DFT results

Q: What does r2SCAN give for YIr in P6_3/mmc?
A: The V/N is 22.6 Å³ per atom.
Measurements on YIr (Pm-3m) find a volume of 19.65 Å³/atom (diffraction).

Q: What does r2SCAN+rVV10 give for Hg3TaSe2F6 in P-3m1?
A: The V/N is 21.2 Å³ per atom.

Task: estimate the HSE06 result for monoclinic Rb2KLuF6.
Answer: V/N 19.9 Å³ per atom

Task: estimate the r2SCAN result for MnFePt2 in P4/mmm.
Answer: V/N 14.3 Å³ per atom

Task: estimate the PBE result for AgBaHoTe3 in Cmcm.
Answer: V/N 32.7 Å³ per atom

Q: What does r2SCAN+rVV10 give for RbNaCu2O4 in P2_1/m?
A: The V/N is 15.6 Å³ per atom.

Task: estimate the r2SCAN result for Ti2NbGa in I4/mmm.
Answer: V/N 16.5 Å³ per atom

Q: What does PBE0 give for LuSbF6 in Cm?
A: The V/N is 13.0 Å³ per atom.

Task: estimate the r2SCAN+rVV10 result for Fe2ZnP2 in P-4m2.
Answer: V/N 15.9 Å³ per atom

Task: estimate the r2SCAN result for CsCl-type MgPd.
Answer: V/N 15.7 Å³ per atom
Experimentally, it has a volume of 15.19 Å³/atom (diffraction).

Q: What does r2SCAN give for γ-TeO2?
A: The V/N is 15.9 Å³ per atom.
Measurements on TeO2 (P212121) find a volume of 15.23 Å³/atom (diffraction).

Q: What does r2SCAN+U give for brownmillerite-type Ca2Cr2O5?
A: The V/N is 12.2 Å³ per atom.

Q: What does r2SCAN give for Th3PbN in Pm-3m?
A: The V/N is 25.2 Å³ per atom.

Q: What does r2SCAN give for Cs5BiO5 in P1 (spin polarization neglected)?
A: The V/N is 25.9 Å³ per atom.

Task: estimate the r2SCAN result for Pd3P2S8 in P-3m1.
Answer: V/N 24.3 Å³ per atom
Experiment gives it a volume of 22.54 Å³/atom (diffraction).

Q: What does r2SCAN give for Ti3Te in I4/mcm?
A: The V/N is 18.1 Å³ per atom.

Task: estimate the r2SCAN result for YMn2B2 in I4/mmm.
Answer: V/N 12.4 Å³ per atom

Q: What does r2SCAN+rVV10 give for Mg2ThBr6 in P3m1?
A: The V/N is 28.0 Å³ per atom.

Task: estimate the r2SCAN+U result for W2Mo2N3F9 in P1.
Answer: V/N 15.4 Å³ per atom

Task: estimate the PBE result for KFeAs in P4/nmm.
Answer: V/N 28.0 Å³ per atom

Q: What does r2SCAN give for Cs2Ba(O2)2 in Ibam?
A: The V/N is 22.2 Å³ per atom.

Task: estimate the r2SCAN+rVV10 result for Eu2CuGaSn2 in P3m1.
Answer: V/N 24.5 Å³ per atom

Q: What does PBE give for NaCd4Bi3 in R-3m?
A: The V/N is 31.8 Å³ per atom.

Task: estimate the r2SCAN+U result for brownmillerite Sr2FeScO5.
Answer: V/N 14.3 Å³ per atom

Q: What does r2SCAN+D4 give for As3PO2S4 in P-1?
A: The V/N is 23.1 Å³ per atom.

Task: estimate the r2SCAN result for Sr3In11 in Immm.
Answer: V/N 28.4 Å³ per atom
When Sr3In11 (Immm) is measured, the volume is 28.10 Å³/atom (170 K, diffraction).

Q: What does r2SCAN give for TlThF5 in C2/m?
A: The V/N is 17.2 Å³ per atom.

Task: estimate the HSE06 result for LiPO3 in C2/c.
Answer: V/N 11.3 Å³ per atom
In the lab, LiPO3 (P21/c) shows a volume of 11.91 Å³/atom (diffraction).

Task: estimate the r2SCAN result for Rb2Pd3Te4 in R-3m.
Answer: V/N 34.2 Å³ per atom

Task: estimate the r2SCAN result for FeCoAl2 in Fm-3m (spin polarization neglected).
Answer: V/N 11.4 Å³ per atom

Q: What does r2SCAN+rVV10 give for Na2MgTe2 in P-3m1?
A: The V/N is 28.4 Å³ per atom.

Q: What does r2SCAN+U give for Cr4Ge2O9 in C2?
A: The V/N is 10.8 Å³ per atom.